DFT results

| formula | symmetry | case | method | remark | result | experimental value |
|---|---|---|---|---|---|---|
| CdHgZn₂S₄ | P3m1 | (0001) in-plane biaxial strain of +2.4%, no out-of-plane cell relaxation | PBEsol | - | lowest optical-branch frequency at the BZ center (negative for an imaginary mode) 29.31 cm⁻¹ | - |
| zinc-blende CdTe | F-43m | - | MACE-MPA-0 (machine-learned potential) | - | bulk modulus B 33 GPa | bulk modulus = 43.7 GPa |
| iron oxychloride | P2/c | uniaxial strain ε = -0.5% along [100] | HSE03 | doubtful: it includes the strain energy of another functional's geometry | E_strain -1.665 meV/atom | - |
| SnO | Pmn21 | -1% biaxial strain in the (010) plane | r2SCAN+rVV10 | - | unit-cell parameter a 3.270 angstrom; cell length b 5.779 angstrom; length of lattice vector c 3.960 angstrom; mass density 5.979 g cm⁻³; mean NN distance 2.121 angstrom; shortest Sn nearest-neighbour distance 2.121 angstrom | unstrained SnO (tP4, P4/nmm): density = 6.45 g/cm³ |
| CaF2-type nickel disilicide | - | uniaxial strain ε = -1% along [111] | PET-OMAD-S (machine-learned potential) | - | lowest optical-branch frequency at the BZ center (negative for an imaginary mode) 309.3 cm⁻¹ | - |
| Mg₂CaCl₆ | C2/m | - | PET-OMAD-S+D3(BJ) (machine-learned potential) | - | G_VRH 13.59 GPa; isotropic Young's modulus in the Voigt–Reuss–Hill (VRH) scheme 34.38 GPa; Poisson's ratio from the Hill-averaged bulk and shear moduli 0.265 | - |
| MnFeCo₂Ni₄ | Pmm2 | - | rSCAN | - | near-Fermi-level density of states (DOS, window half-width ≈ 0.2 eV) 0.658 states/eV per atom; spin polarization near EF -56.13 %; largest on-site spin moment 3.605 μ_B | - |
| TaNi3 | Pmmn | - | PBEsol | - | V/N 11.9 Å³/atom | volume = 12.22 Å³/atom (diffraction) |
| TaRuIrCo | Pmmm | - | PET-OMat-S (machine-learned potential) | - | lowest optical-branch frequency at the BZ center (negative for an imaginary mode) 116.0 cm⁻¹ | - |
| In2Al3BN6 | Cm | - | SevenNet-0 (machine-learned potential) | - | lowest optical-branch frequency at the BZ center (negative for an imaginary mode) -426.8 cm⁻¹ | - |
| La₂PbSnO₆ | R3̄ | (0001) in-plane biaxial strain of +2%, no out-of-plane cell relaxation | HSE06 | - | theoretical direct band gap 3.946 eV | - |
| cubic SrTiO3 | Pm-3m | -1.6% uniaxial strain along [111] | rigid-ion Morse (force field) | without LO-TO splitting | highest phonon wavenumber at q = 0 (without LO–TO splitting) 707 cm⁻¹ | unstrained SrTiO3 (cubic perovskite, Pm-3m): highest zone-centre phonon = 544 cm⁻¹ (single crystal, 300 K, infrared ellipsometry) |
| LiCuO | Cmme | - | PBE | - | electron effective mass m* 0.55 m0 | - |
| Li₂FeCuO₄ | I4̄m2 | uniaxial strain ε = -1.5% along [001] | PET-OMat-S (machine-learned potential) | - | E_strain 0.936 meV/atom; uniaxial stress (tension positive) -2.249 GPa | - |
| GeTi | Pm3̄m | - | BLYP | - | V/N 17.2 Å³/atom | - |
| TaWCN | R3m | - | WC | doubtful: it includes the strain energy of another functional's geometry | heat of formation -0.44 eV/atom | - |